First-principles data

When orthorhombic tantalum(V) oxide (Ta₂O₅) [Cmmm, orthorhombic] (+2.4% biaxial strain in the (100) plane) is calculated with SevenNet-0 (machine-learned potential), the cell volume per atom is 14.6 Å3/atom. As measured, unstrained Ta2O5 (Pmmm) has a volume of 12.73 Å³/atom (diffraction).